Task: estimate the DFT (PBEsol) result for SrHfZnCd3Sb4 in No. 6.
Answer: density 7.529 g/cm³, mean distance to the nearest neighbour 2.874 Å, lattice constant a 7.038 Å, lattice constant b 4.971 Å, lattice constant c 7.287 Å and β of the conventional cell 91.01 °

Task: estimate the optB86b-vdW result for AlIn2GaTe3Se in No. 71 (remark: doubtful: it includes the strain energy of another functional's geometry).
Answer: energy of mixing from In3GaTe3Se and Al3GaTe3Se in the Immm structure 20.82 meV/atom

Q: What does DFT (PBEsol) give for HfSnO4 in P21/m?
A: The energy of formation is -2.64 eV/atom.

Task: estimate the PET-MAD-S 1.6 (machine-learned potential) result for TaNbW2Si8 in No. 2.
Answer: bulk modulus 173 GPa

Task: estimate the DFT (r2SCAN) result for Al_Cd (site 2 of 2) in PbCd4Se5 in No. 44 (with 25% aluminum).
Answer: calculated widest gap near the Fermi level 0.618 eV and calculated gap between filled and empty levels 0.000 eV

Q: What does HSE06@PBE give for MgCdZnTe3 in No. 186?
A: The calculated band gap is 1.80 eV.

Task: estimate the RPBE+D3 result for Se_P (next to 3 Al and 1 In) in In2AlP2As in No. 156 (1/8 substitution).
Answer: calculated widest gap near the Fermi level 0.373 eV and calculated gap between filled and empty levels 0.000 eV

Q: What does DFT (PBEsol) give for N substituting for O (next to 2 Mg and 4 Zn) in MgZnO2 in Pmmn (under -2% of biaxial strain in the (010) plane, 1 in 16)?
A: The lattice constant a is 2.948 Å, the lattice constant b is 4.320 Å, the lattice constant c is 5.867 Å, the mean distance from the doped site to its 6 nearest neighbours is 2.083 Å and the change in volume per atom is -0.059 %.

Q: What does DFT (LDA) give for F_O (4-fold site) in Na4SeSO8 in No. 22 (1/16 substitution)?
A: The net spin moment of the cell is 1 μB and the largest spin moment on one atom is 0.245 μB.

Task: estimate the DFT (PBE) result for neutral Ga_Al (next to 10 Al and 2 Ga) in GaAl6 in No. 12 (35-atom host supercell, Al-rich regime) (remark: doubtful: it includes the strain energy of another functional's geometry).
Answer: defect formation energy 0.04 eV

Q: What does DFT (PBEsol) give for Y3Si2I in P-3m1?
A: The density of states within about 0.2 eV of the Fermi level is 0.332 states/eV per atom, the shear modulus (Hill average) is 26.42 GPa, the Young's modulus (Hill average) is 67.35 GPa, the elastic constant C11 is 83.81 GPa, the elastic constant C12 is 39.61 GPa and the elastic constant C13 is 31.61 GPa.

Task: estimate the HSE06@PBE result for the (100) surface of θ-Al2O3 in C2/m (11.6 Å film).
Answer: calculated band gap 6.09 eV
Experiment gives bulk Al2O3 (θ, C2/m) a band gap of 7.4 eV.

Q: What does SevenNet-l3i5 (machine-learned potential) give for the (010) FeNi3B4 surface in No. 38 (5.7 Å slab)?
A: The surface energy is 2.21 J/m2.

Task: estimate the DFT (PBE) result for the (11-20) trigonal LiNbO3 surface (5.1 Å slab).
Answer: ionization energy 6.76 eV

Q: What does MACE-MPA-0 (machine-learned potential) give for the (001) AgReO4 surface in No. 88 (14.5 Å slab)?
A: The surface energy is 0.25 J/m2.

Task: estimate the LDA (VWN) result for a freestanding sheet of BiSbTe2Se in No. 160 (1L nanosheet).
Answer: calculated band gap 0.77 eV

Q: What does DFT (LDA) give for the (001) TiMo2 surface in No. 69 (13.1 Å slab)?
A: The work function is 4.78 eV.

Task: estimate the MS2 result for neutral V_Ge (site 2 of 5) in ordered Ge0.3125Si0.6875 in No. 6 (32-atom host supercell, Ge-rich regime) (remark: doubtful: it includes the strain energy of another functional's geometry).
Answer: defect formation energy 3.32 eV

Task: estimate the PBE+D3(BJ) result for 1T-TiSe2.
Answer: density of states within about 0.2 eV of the Fermi level 0.314 states/eV per atom and mean Fermi velocity 4.184 10⁵ m/s

Q: What does DFT (PBEsol) give for Cu substituting for Pt (site 2 of 2) in CoPt2NiAl4 in Amm2 (under +1.5% of biaxial strain in the (001) plane (on the ordered crystal's own axes), 25% Cu)?
A: The density of states within about 0.4 eV of the Fermi level is 0.453 states/eV per atom, the spin polarisation near the Fermi level is -2.67 %, the net spin moment of the cell is 0.595 μB and the largest spin moment on one atom is 0.267 μB.

Task: estimate the DFT (r2SCAN) result for zinc-blende InSb in F-43m.
Answer: volume 35.3 Å³/atom
When InSb (F-43m) is measured, the volume is 34.12 Å³/atom (diffraction).

Q: What does PET-OMAD-S (machine-learned potential) give for In3Ga2AsSb4 in No. 160?
A: The elastic constant C44 is 19.55 GPa, the Poisson's ratio (Hill average) is 0.289 and the Vickers hardness (empirical estimate) is 3.258 GPa.

Task: estimate the rSCAN result for a freestanding sheet of NbSTe in No. 160 (number of layers: 3) (remark: doubtful).
Answer: work function 5.06 eV

Q: What does DFT (PBE) give for Ge2SnSiO8 in No. 2?
A: The volume is 10.0 Å³/atom.